Compound  Space group  Case  experiment  Theory  Remark  Result
triclinic ordered Zr0.5Ti0.5Si2  P-1  -  -  PET-OMAD-S (machine-learned potential)  -  cell volume per atom 15.2 A^3/atom
tetragonal Hf4Cr2IrRh  P4/mmm  -  -  LDA  doubtful: it includes the strain energy of another functional's geometry  E_f -0.44 eV/atom
D022 VPt3  -  spins alternating (001) planes  VPt3 (I4/mmm): saturation moment per atom 0.025 μB (4.2 K, high-field magnetization to 150 kOe)  PBEsol  -  magnetic moment per atom 0.00 Bohr magnetons per atom
AuCl3  P21/c  +1% biaxial strain in the (001) plane, other dimensions held  -  rev-vdW-DF2  -  elastic strain energy -0.043 meV/atom; direction-averaged in-plane stress σip (positive for tension) 0.260 GPa
orthorhombic C2Cl4N3P  Cmcm  at 0.5 GPa  -  HSE06+D3  -  cell volume per atom 19.5 A^3/atom
CoPt3  Pm-3m  +1% uniaxial strain along [001]  unstrained CoPt3 (Pm-3m): volume 14.06 Å³/atom (diffraction)  PET-OMat-S (machine-learned potential)  -  cell volume per atom 14.7 A^3/atom
SiC2N4  Pn-3m  +2% biaxial strain in the (001) plane  -  DSH  doubtful: the step to a band edge, which was taken from another method's bands, may not hold here  computed E_gap 7.47 eV
MnC18N5H16O4  P-1  +4.5% uniaxial strain along [001], other dimensions held  -  rVV10  -  lowest ω_opt(Γ) (< 0 if imaginary) 31.38 cm^-1
trigonal BaIrSiO6  P312  -  -  HSE06  -  magnetic moment per atom 0.33 Bohr magnetons per atom
tetragonal MnFe2MgN  P4/mmm  +2% biaxial strain in the (001) plane, other dimensions held  -  HSE06  -  magnetic moment per atom 1.67 Bohr magnetons per atom
Ti2FeAuCo2Al2  P-4m2  +0.75% biaxial strain in the (001) plane  -  PBEsol  -  relative change in the (001) interplanar spacing -0.933 %
C3H9In  P42/n  at 4.5 GPa  -  HSE06+D3(BJ)  -  computed E_gap 5.22 eV
orthorhombic B6NSb5  Pmm2  -  -  r²SCAN  -  computed E_gap 0.00 eV
tetragonal Zn3NbAu4  P4/mmm  -  -  PET-MAD-S 1.6 (machine-learned potential)  without LO-TO splitting  highest Γ-point phonon frequency 180 cm^-1
hexagonal TaS  P63/mmc  -  -  r²SCAN  -  Debye temperature from elastic constants 400.7 K
triclinic C12H11Cl3CoN6  P-1  at 2 GPa  -  rVV10  without LO-TO splitting  highest Γ-point phonon frequency 3211 cm^-1